Computed values

With DFT (PBEsol), we obtain for a two-dimensional (2D) nanosheet of lead tin oxide (PbSn₃O₄) (ε = +2.4% along the shortest lattice translation, zero transverse strain) an energy relative to the unstrained structure of 2.160 meV atom⁻¹ and a uniaxial membrane stress (negative in compression) of 0.942 N/m.
Calculations on Sb2O3 [Pccn] (+0.5% biaxial strain in the (010) plane) with MACE-MPA-0 (machine-learned potential) yield an energy relative to the unstrained structure of 0.157 meV atom⁻¹ and a mean in-plane stress σ_∥ (positive = tensile) of 0.268 GPa.
With DFT (r2SCAN), we obtain for HgCd3S2Se2 [P3m1] (remark: without LO-TO splitting) a top zone-centre optical mode of 285 1/cm.
Calculations on HfTiNb2Si4 [Pm] (-0.75% biaxial strain in the (100) plane) with rev-vdW-DF2 yield a near-Fermi-level density of states (DOS, window half-width ≈ 0.2 eV) of 0.480 states/eV per atom.
With PBE+U, we obtain for CoNbF6 [P42/mcm] a magnetic moment of 0.25 Bohr magnetons per atom.
Calculations on a two-dimensional (2D) nanosheet of W₂MoS₃Se₃ (+2% equibiaxial in-plane strain) with DFT (PBE) yield an average nearest-neighbor distance of 2.468 Å, a thickness between the outermost atoms of 3.385 Å, a minimum distance from S to its nearest neighbors of 2.412 Å and a longest S–neighbour distance in the first coordination sphere of 2.443 Å.
With DFT (PBE), we obtain for chromium titanium nitride (CrTiN₂) [P4/mmm, no. 123] (-3% uniaxial deformation along [001]) a magnetic moment of 0.61 Bohr magnetons per atom.
Calculations on LiInO2 [R-3m] with HSEsol yield a calculated bandgap energy of 3.24 eV. As measured, LiInO2 (I41/amd) has an optical gap of 4.0 eV (from a Tauc plot, at an unstated temperature, by diffuse reflectance, on a powder).
With MACE-MPA-0 (machine-learned potential), we obtain for strontium zirconium titanium oxide (Sr₂ZrTiO₆) [P4/mmm, no. 123] a volume per atom of 13.5 A^3/atom.
With DFT (PBE), we obtain for Hf2GeSiTe2 [P-4m2] (remark: doubtful) a near-Fermi-level density of states (DOS, window half-width ≈ 0.2 eV) of 0.088 states/eV per atom.
Calculations on a two-dimensional (2D) nanosheet of tungsten molybdenum sulfide (WMoS₄) with DFT (PBE) yield a CBM depth below vacuum of 3.99 eV.
With DFT (PBEsol), we obtain for lead strontium zirconium oxide (PbSrZr₂O₆) [Fm-3m, no. 225] (keeping the PbSrTi₂O₆ lattice) a calculated minimum direct band gap of 3.652 eV.